Computed values

DFT-r2SCAN gives BaCaAuBi [F4̄3m] a r2SCAN band gap without spin-orbit coupling of 0.60 eV.
DFT-r2SCAN predicts that C15H18N2O2 [P1] has a r2SCAN band gap without spin-orbit coupling of 2.88 eV.
DFT-r2SCAN gives Na4BiIn3S8 [R-3m] a r2SCAN band gap without spin-orbit coupling of 1.64 eV.
DFT-r2SCAN gives hexagonal K₂SiF₆ a r2SCAN band gap without spin-orbit coupling of 8.62 eV. In the lab, K2SiF6 (Fm-3m) shows an optical gap of 9.6 eV (powder, 7.3 K, exciton peak in synchrotron VUV luminescence excitation spectrum).